Compound  Symmetry  Method  Result  measured
hexagonal CuSCN  P63mc, no. 186  hybrid DFT (HSE06)  computed minimum direct band gap 3.63 eV  CuSCN (rhombohedral beta-CuSCN, R3m): smallest direct gap = 3.84 eV (film, UV-vis absorption)
hexagonal NaGeAs  P63mc, no. 186  hybrid DFT (HSE06)  computed minimum direct band gap 1.24 eV  -
trigonal Ge4Te3I2  P-3m1, no. 164  r2SCAN+D4  computed minimum direct band gap 0.58 eV  -
orthorhombic ZrGeTe3Se  Cmc21, no. 36  hybrid DFT (HSE06)  computed minimum direct band gap 1.08 eV; computed E_g^SOC 0.85 eV  -